Computed values

Q: What does PBEsol give for half-Heusler TiPtGe (space group #216) (at 15 GPa)?
A: The volume is 16.0 Å³ per atom.

Q: What does PET-OMat-S (machine-learned potential) give for Ni1 Ru2 (space group #164) (+0.8% biaxial strain in the (0001) plane)?
A: The volume is 13.2 Å³ per atom.

Q: What does PBEsol give for Ni2 Rh1 Zr3 (space group #123)?
A: The volume is 16.3 Å³ per atom.

Task: estimate the PET-OMAD-S (machine-learned potential) result for Ba1 O6 Ta2 (space group #162).
Answer: volume 15.5 Å³ per atom

Task: estimate the PBEsol result for In1 N1 O1 Zn1 (space group #26).
Answer: volume 13.8 Å³ per atom

Q: What does r2SCAN+rVV10 give for Mg5 O6 V1 (space group #12)?
A: The volume is 9.4 Å³ per atom.

Experimentally, Ba3 O1 Sn1 (Pm-3m) has a volume of 32.34 Å³/atom (diffraction).
Task: estimate the HISS+SOC result for Ba3 O1 Sn1 (space group #74).
Answer: volume 32.4 Å³ per atom

Task: estimate the r2SCAN+rVV10 result for MnCo2Pd (space group P4mm) (at 9 GPa).
Answer: volume 12.1 Å³ per atom

Q: What does PBEsol give for MgTi2O4 (space group Fd-3m) (+1% uniaxial strain along [001])?
A: The volume is 10.7 Å³ per atom.

Task: estimate the r²SCAN result for Mo5 Nb4 Ta2 W1 (space group #139).
Answer: volume 16.7 Å³ per atom

Task: estimate the HISS result for Ag1 Cu2 Ir1 (space group #123) (at 2.5 GPa).
Answer: volume 13.6 Å³ per atom

Task: estimate the LDA result for Al3 As3 In4 Sb4 (space group #160).
Answer: volume 28.7 Å³ per atom

Task: estimate the HISS result for Ag1 Ga1 Zr4 (space group #97) (-1.6% uniaxial strain along [100]).
Answer: volume 20.8 Å³ per atom

Q: What does PBEsol give for ordered Sc0.75In0.25N (space group #12)?
A: The volume is 11.5 Å³ per atom.

Task: estimate the SevenNet-0 (machine-learned potential) result for Hf1 Sc2 Te4 (space group #65) (+1% biaxial strain in the (001) plane).
Answer: volume 28.4 Å³ per atom

Q: What does N12 give for Ag2 Ga2 S1 Se3 (space group #5) (+1.6% biaxial strain in the (001) plane)?
A: The volume is 23.9 Å³ per atom.

Task: estimate the LDA result for Pb2 S3 Sn2 Te1 (space group #38).
Answer: volume 25.2 Å³ per atom

In the lab, O2 Sr1 Zn1 (Pnma) shows a volume of 13.90 Å³/atom (diffraction).
Task: estimate the r2SCAN+D4 result for O2 Sr1 Zn1 (space group #166).
Answer: volume 18.6 Å³ per atom

Task: estimate the r²SCAN result for Mg3 Pb3 Se5 Te1 (space group #156).
Answer: volume 33.0 Å³ per atom

Q: What does r2SCAN+rVV10 give for Ni3 Ti2 (space group #12)?
A: The volume is 12.4 Å³ per atom.

Q: What does rev-vdW-DF2 give for ScRhTe (space group F-43m) (+1.5% biaxial strain in the (001) plane)?
A: The volume is 21.4 Å³ per atom.

Q: What does PBEsol give for Co1 Nb1 Si1 (space group #129)?
A: The volume is 13.2 Å³ per atom.

Q: What does optPBE-vdW give for Pb7 S2 Se2 Te3 (space group #12)?
A: The volume is 31.8 Å³ per atom.

Q: What does PBEsol give for Mg8 Ni1 Rh3 (space group #12)?
A: The volume is 16.8 Å³ per atom.